{"formula": "orthorhombic IrGe2", "sg": "Pnnm", "xc": "LDA", "volume [Å³/atom]": 16.8}
{"formula": "monoclinic PbCdBr2I2", "sg": "C2/m", "case": "+1.12% shear, axes [010] and [001]", "xc": "HSE06+D3", "theoretical band gap [eV]": 3.39}
{"formula": "monoclinic K2CdBrCl3", "sg": "Cm", "xc": "r2SCAN", "electron effective mass [m_e]": 0.43}
{"formula": "CaLaPtCu", "sg": "Amm2", "xc": "r2SCAN", "density [g/cm³]": 7.484, "mean distance to the nearest neighbour [Å]": 2.869, "lattice constant a [Å]": 4.313, "lattice constant b [Å]": 4.083, "lattice constant c [Å]": 11.03, "mean distance from the Pt site to its 9 nearest neighbours [Å]": 2.994}
{"formula": "tetragonal ScCu2Ga", "sg": "P4/mmm", "xc": "HSE12", "density of states within about 0.2 eV of the Fermi level [states/eV per atom]": 0.289, "mean Fermi velocity [10⁵ m/s]": 7.033, "shear modulus (Hill average) [GPa]": 23.68, "Young's modulus (Hill average) [GPa]": 65.47, "elastic constant C11 [GPa]": 121.1, "elastic constant C12 [GPa]": 64.24}
{"formula": "orthorhombic Al2NP", "sg": "Pmc21", "xc": "HSE06", "theoretical band gap [eV]": 1.41}
{"formula": "monoclinic RbPS2", "sg": "Cc", "xc": "MACE-MPA-0 (machine-learned potential)", "highest zone-centre vibration of the computed cell [cm⁻¹]": 546.9}
{"formula": "Hg2Cu3", "sg": "C2/m", "xc": "MACE-MPA-0 (machine-learned potential)", "lowest optical phonon at the zone centre (negative if imaginary) [cm⁻¹]": 46.00}
{"formula": "rhombohedral Mg2NBr", "sg": "R-3m", "xc": "LDA", "lowest optical phonon at the zone centre (negative if imaginary) [cm⁻¹]": 81.55}
{"formula": "NaAlVO4", "sg": "I-4", "xc": "TM", "formation energy [eV/atom]": -2.42}
{"formula": "AlB2-type hafnium diboride", "case": "+2.25% equibiaxial strain in (10-10)", "xc": "WC", "theoretical band gap [eV]": 0.00, "observed": "unstrained HfB2 (P6/mmm): band gap 0 eV (a metal, no gap)"}
{"formula": "magnesium aluminium oxide spinel", "sg": "Fd-3m", "xc": "r2SCAN", "remark": "without LO-TO splitting", "highest zone-center phonon [cm-1]": 770, "observed": "highest zone-centre phonon 768 cm⁻¹ (cubic spinel, single crystal, confocal Raman)"}
{"formula": "HgTe", "sg": "F-43m", "case": "+2.4% biaxial strain in the (001) plane", "xc": "r2SCAN", "lowest optical phonon at the zone centre (negative if imaginary) [cm⁻¹]": 94.35}
{"formula": "tetragonal BaMnFeP2", "sg": "I-4m2", "xc": "PBEsol+DMFT", "remark": "doubtful: the result may owe much to the strain of another method's geometry", "largest lasting moment of a d shell in the paramagnet [μB]": 2.462, "largest instantaneous moment of a d shell [μB]": 2.974}
{"formula": "cubic HfZr3CN3", "sg": "Pm-3m", "xc": "r2SCAN", "density of states within about 0.2 eV of the Fermi level [states/eV per atom]": 0.276, "shear modulus (Hill average) [GPa]": 170.9, "Young's modulus (Hill average) [GPa]": 421.3, "elastic constant C11 [GPa]": 553.1, "elastic constant C12 [GPa]": 117.6, "elastic constant C44 [GPa]": 145.2}
{"formula": "MgTa2S6", "sg": "C2/m", "xc": "PBEsol", "volume [Å³/atom]": 25.0}
{"formula": "Sn5GeSi3C", "sg": "Cm", "case": "at 1.5 GPa", "xc": "PBEsol", "lowest optical phonon at the zone centre (negative if imaginary) [cm⁻¹]": 47.68}
{"formula": "Sc2GaN3", "sg": "C2/m", "xc": "RPA@r2SCAN", "formation energy [eV/atom]": -1.42}
{"formula": "Al2TeS", "sg": "C2/m", "xc": "HSE06+D3(BJ)", "electron effective mass [m_e]": 0.40}
{"formula": "rhombohedral moly disulfide", "case": "+1.2% shear, axes [1-100] and [0001]", "xc": "LDA", "remark": "without LO-TO splitting", "highest zone-center phonon [cm-1]": 469, "observed": "unstrained MoS2 (P63/mmc): highest zone-centre phonon 470 cm⁻¹ (300 K, infrared reflectivity)"}
{"formula": "rhombohedral CaCsSCl", "sg": "R3m", "xc": "rVV10", "volume [Å³/atom]": 30.6}
{"formula": "RbNaAuSb", "sg": "Ama2", "xc": "r2SCAN", "lowest optical phonon at the zone centre (negative if imaginary) [cm⁻¹]": 34.33}
{"formula": "Sr3YSi4", "sg": "Cm", "xc": "r2SCAN", "mean distance from Y to its 7 nearest neighbours [Å]": 3.164, "mean distance from Sr to its 7 nearest neighbours [Å]": 3.241}
{"formula": "elpasolite K2NaInF6", "xc": "LDA+SOC", "formation energy [eV/atom]": -2.91}